DFT results

HSE06@PBE gives Cd2ZnSeTe2 (Imm2) (+3% biaxial strain in the (100) plane) a calculated energy band gap of 0.92 eV.
rev-vdW-DF2 gives ZnPbS₂ (No. 99) (at 4 gigapascals) (remark: doubtful) a density of states N(E) averaged over approximately EF ± 0.2 eV of 0.139 states/eV per atom.
rev-vdW-DF2 gives SrCaHf₂O₆ (No. 38) a conduction-band effective mass of 0.65 mₑ.
PET-MAD-S 1.6 (machine-learned potential) gives Zr₅CN₄ (No. 166) (at 4 gigapascals) an atomic volume of 12.1 Å3/atom.
LDA gives ReWS₄ (No. 164) (in the TaWS₄ lattice) a magnetization M of 0.00 μ_B/atom.
r2SCAN+D3(BJ) predicts that orthorhombic Ba2SiO4 (Pnma) (at 1.5 GPa) has a conduction-band effective mass of 0.67 mₑ.
PET-OMAD-S (machine-learned potential) gives SnGe₂N₄ (No. 74) ((001) biaxial strain, ε = -1%) an elastic strain energy of 2.641 meV per atom and an average in-plane stress (σxx + σyy)/2 (tensile > 0) of -3.800 GPa.
GFN1-xTB (tight binding) gives SnSi3C4 (P3m1) (+1.5% biaxial strain in the (0001) plane) an elastic strain energy of 7.876 meV per atom and an average in-plane stress (σxx + σyy)/2 (tensile > 0) of 6.970 GPa.
r2SCAN predicts that Sn₂PbSi₅ (No. 35) ((001) biaxial strain, ε = -1%) has an a-axis lattice constant of 8.164 Å, a unit-cell parameter b of 8.281 Å, a lattice constant c of 5.981 Å, a density of 4.805 g/cm³, a mean distance to the closest neighbouring atom of 2.479 Å and a distance from lead to the closest atom in its first coordination shell of 2.609 Å.
PET-OMat-S (machine-learned potential) predicts that ordered GaP₀.₅Sb₀.₅ (No. 123) has an atomic volume of 21.0 Å3/atom.
PET-OMat-S (machine-learned potential) gives Sr₂GaAl₂Ge (No. 25) a heat of formation of -0.44 eV atom⁻¹.
PBE gives W3MoO12 (I4mm) a calculated min. direct gap of 0.330 eV.
When KCl (Fm-3m) is measured, the Poisson's ratio is 0.277 (isotropic average of measured elastic constants), the longitudinal speed of sound is 3.928 km/s (rock salt, single crystal, 297 K, Hill average of single-crystal elastic constants, resonance), the transverse speed of sound is 2.178 km/s (NaCl structure, polycrystal, derived from elastic constants and density, VRH average) and the Debye temperature is 235 K (calorimetric, limit T to 0 K). PBEsol gives rock-salt KCl (No. 225) a νH of 0.273, an aggregate compressional wave velocity VP of 3.965 km/s, a transverse elastic wave velocity in the polycrystal of 2.217 km/s and a Debye temperature ΘD from the average sound velocity of 235.3 K.
PBEsol predicts that ScGaN2 (P3m1) has a static dielectric constant κ of 12.9.
rigid-ion Morse (force field) gives Li2NiSiO4 (Fmm2) (remark: doubtful: it relaxed to a cell whose proportions differ from the given one's by over 8%) a Debye temperature ΘD from the average sound velocity of 575.4 K.
PBE gives hexagonal La₂O₂S (shear strain of +6.75% between the [112̄0] and [11̄00] directions) a static dielectric constant κ of 17.7.
r2SCAN predicts that an isolated sheet of P (uniaxial ε = -0.8% along the shortest lattice translation) has an ionisation energy of 5.11 eV.
HSE06@PBE predicts that BaPbSn2O6 (P4/mmm) (+1.6% uniaxial strain along [110], other dimensions held) has a calculated energy band gap of 2.63 eV.
PBE gives In₂GaAlSb₄ (No. 160) (-1% uniaxial strain parallel to [112̄0]) an atomic volume of 33.1 Å3/atom.
rigid-ion Morse (force field) gives Ba₂ZrTiO₆ (No. 123) (+1.5% uniaxial strain parallel to [110]) an atomic volume of 14.0 Å3/atom.
r2SCAN gives CoAl₄ (No. 87) a calculated energy band gap of 0.00 eV.
r2SCAN predicts that ordered HgS₀.₂Se₀.₈ (No. 160) (+1% uniaxial strain parallel to [0001]) has an elastic strain energy of 0.496 meV per atom and a uniaxial stress (+ tensile, − compressive) of 0.556 GPa.
LDA gives β-GaS (P63/mmc) (-1.5% biaxial strain in the (0001) plane) a lowest ω_opt(Γ) (< 0 if imaginary) of 14.44 1/cm.
LDA predicts that LaNdO₃ (No. 156) ((0001) biaxial strain, ε = -0.8%) has a strain perpendicular to the (0001) plane of 1.011 %.